{"compound": "BiInO2", "space_group": "R-3m, #166", "method": "SG4", "remark": "without LO-TO splitting", "highest-frequency Γ mode without LO–TO splitting [1/cm]": 509}
{"compound": "MgSn8", "space_group": "I4/mmm, #139", "system": "constrained to the MgIn8 lattice", "method": "N12", "remark": "doubtful", "D(E) averaged from about 0.2 eV below to about 0.2 eV above EF [states/eV per atom]": 0.535}
{"compound": "KLaS2", "space_group": "R-3m", "system": "-1.5% uniaxial strain along [1-100]", "method": "r2SCAN", "atomic volume [Å³ per atom]": 29, "measured": "unstrained KLaS2 (R-3m): volume 28.79 Å³/atom (300 K, diffraction)"}
{"compound": "AgHf2Mo", "space_group": "P4/mmm, #123", "method": "PBEsol+DMFT", "max. long-lived d moment (PM state) [Bohr magnetons]": 0.087, "instantaneous d-shell moment (maximum over sites) [Bohr magnetons]": 1.689, "mass enhancement m*/m": 1.035}
{"compound": "PtRu", "space_group": "P4/mmm, #123", "method": "MACE-MPA-0 (machine-learned potential)", "lowest optical-branch frequency at the BZ center (negative for an imaginary mode) [1/cm]": 143.0}
{"compound": "Cs2I4InRb", "space_group": "P2/m, #10", "method": "mBEEF", "remark": "doubtful", "electron band mass [m_e]": 0.69}
{"compound": "GeHfPt", "space_group": "P-62m, #189", "method": "HSE06", "remark": "doubtful: it includes the strain energy of another functional's geometry", "formation energy from the elements [eV per atom]": -1.0}
{"compound": "LaScSe2", "space_group": "R3m, #160", "method": "HISS", "D(E) averaged from about 0.2 eV below to about 0.2 eV above EF [states/eV per atom]": 0.240, "average electron speed at the Fermi level [10⁵ m/s]": 3.369}